Computed values

Formula	Symmetry	lab value	Theory	Remark	Highest-frequency Γ mode without LO–TO splitting [cm⁻¹]
As3Mg2PSi2	C2	-	HSEsol	without LO-TO splitting	474
HfSnSi4O12	C2/c	-	r²SCAN	without LO-TO splitting	1153
CuIn5S8 thiospinel	-	CuIn5S8 (thiospinel, F-43m): highest zone-centre phonon 360 cm⁻¹ (film, 300 K, Raman)	r²SCAN	without LO-TO splitting	362
ScSbTe3	Pnma	-	r2SCAN+rVV10	without LO-TO splitting	253
Al2CdO4	R-3	-	r2SCAN0	without LO-TO splitting	928
AlO6Ta2	P42/mnm	-	r²SCAN	without LO-TO splitting	835
AlCo2Na3O6	P-3m1	-	r2SCAN+U	without LO-TO splitting	778
LuO4W	P2/c	-	r2SCAN+U+rVV10	without LO-TO splitting	828
Ga2PSb	P-4m2	-	HSEsol	without LO-TO splitting	339
Nb2O7Sr2	Cmc21	highest zone-centre phonon 864.9 cm⁻¹ (300 K, Raman scattering)	HSE	without LO-TO splitting	882
N3Rb	P4/mmm	N3Rb (I4/mcm): highest zone-centre phonon 2008 cm⁻¹ (infrared)	r2SCANh	without LO-TO splitting	2164
I2In	Pnna	-	r2SCANh	without LO-TO splitting	192
Föppl-structure Li2O2	-	highest zone-centre phonon 790 cm⁻¹ (powder, Raman)	r2SCANh	without LO-TO splitting	876
C2KN5O2	P-1	-	r²SCAN	without LO-TO splitting	1659
Rb2Te5	C2/m	-	HSEsol	without LO-TO splitting	176
W3Sb2O12	P21/c	-	HSE	without LO-TO splitting	1024